Simulation summary

Calculations on GaAl2P3 (space group I-4m2, no. 119) (+1.6% uniaxial strain along [001]) with r²SCAN+D3(BJ) yield an average volume per atom of 20.4 Å^3/atom. With PET-OMAD-S (machine-learned potential), we obtain for β-cristobalite-type germania (space group I-42d, no. 122) an average volume per atom of 16.1 Å^3/atom. Experiment gives GeO2 (P42/mnm) a volume of 9.22 Å³/atom (diffraction). With DFT (r2SCAN), we obtain for face-centered cubic iridium (at 10 GPa) an average volume per atom of 13.9 Å^3/atom. Experimentally, Ir (Fm-3m) at ambient pressure has a volume of 14.15 Å³/atom (diffraction). Calculations on TiNbTaAl5 (space group P4/mmm, no. 123) with PET-MAD-S 1.6 (machine-learned potential) yield an average volume per atom of 16.4 Å^3/atom.